First-principles data

orthorhombic GeSiTi$_2$ (Pmmm), +1.5% shear strain between [001] and [100] / vdW-DF-cx / computed band gap 0.0 eV
trigonal Bi$_2$Zn (P$\bar{3}$m1), +5.4% shear strain between [1-100] and [0001] / HSE06 hybrid DFT / computed band gap 0.0 eV
orthorhombic GaInS$_3$ (Cmc2$_1$), +2.4% biaxial strain in the (010) plane, other dimensions held / HSE06+D3(BJ) / computed band gap 2.5 eV [experiment: unstrained GaInS3 (P61): band gap 2.73 eV (imaging spectroscopic ellipsometry)]
LaBi2 (Cmce) / r2SCAN meta-GGA / computed band gap 0.0 eV
tetragonal BiCaSbZn (I4/mmm), +1% biaxial strain in the (100) plane, other dimensions held / HSE06 hybrid DFT / computed band gap 0.0 eV
monoclinic AgCd$_2$InSe$_4$ (Cm) / HSE06 hybrid DFT / computed band gap 0.7 eV
NbIrSi (Pnma), on the lattice of ZrIrSi / HSE06 hybrid DFT / computed band gap 0.0 eV
cubic molybdenum dioxide (Pa$\bar{3}$) / HSEsol / computed band gap 0.0 eV